Simulation summary

[r²SCAN+rVV10] AlTiNS2 in Pm: volume = 15 Å³ per atom
[r2SCAN meta-GGA] BaZnTi₂N₄ in R3̄m, No. 166: volume = 12 Å³ per atom
[r2SCAN meta-GGA] Tc5RuSb in Cmce: volume = 16 Å³ per atom
[r2SCAN meta-GGA] SrAlSbO₄ in P2₁/c, No. 14: volume = 15 Å³ per atom
[r²SCAN+U] Ni₇Fe₂₂O₄₀ in P2, No. 3: volume = 11 Å³ per atom
[r2SCAN meta-GGA] Ga₂SiO₃ in P1, No. 1: volume = 15 Å³ per atom
[r²SCAN+U+rVV10] FeScSb₂O₆ in R3, No. 146: volume = 16 Å³ per atom
[r²SCAN+rVV10] Cu₆InP₃ in Pmm2, No. 25: volume = 15 Å³ per atom
[DFT (PBEsol)] YNb₃C₃ in Cm, No. 8: volume = 14 Å³ per atom
[r²SCAN+rVV10] CrBi₃As in P2₁, No. 4: volume = 28 Å³ per atom
[r²SCAN+rVV10] SnS₃ in P2₁/m, No. 11: volume = 33 Å³ per atom
[HSE06 hybrid DFT] Cu5O4F in P1: volume = 11 Å³ per atom
[r2SCAN meta-GGA] Ta₂O₂N in P3̄, No. 147: volume = 12 Å³ per atom
[r2SCAN meta-GGA] In₂N in P4̄m2, No. 115: volume = 19 Å³ per atom
[r2SCAN meta-GGA] MgBeO₂ in P3m1, No. 156: volume = 8 Å³ per atom
[r2SCAN meta-GGA] IrZnGa₂ in P4₂/mnm, No. 136: volume = 18 Å³ per atom
[r²SCAN+U] BaNi₂SiO₆ in P2₁/m, No. 11: volume = 13 Å³ per atom
[r²SCAN+rVV10] Cu₂VS₂ in P6₃/mmc, No. 194: volume = 14 Å³ per atom
[r2SCAN meta-GGA] SmCuHg in P6₃/mmc, No. 194: volume = 22 Å³ per atom
[r²SCAN+rVV10] TaIr in Cmcm, No. 63: volume = 16 Å³ per atom; vs observed: TaIr (Pmma): volume = 15.47 Å³/atom (diffraction)
[r²SCAN+rVV10] PtTh₂H₃O₂ in Immm, No. 71: volume = 13 Å³ per atom
[r2SCAN meta-GGA] Mn₈Si in Cmcm, No. 63: volume = 13 Å³ per atom
[r2SCAN meta-GGA] Ca3ZrO5 in Pmc21: volume = 14 Å³ per atom
[HSE06 hybrid DFT] CrMoO₄ in I4₁md, No. 109: volume = 10 Å³ per atom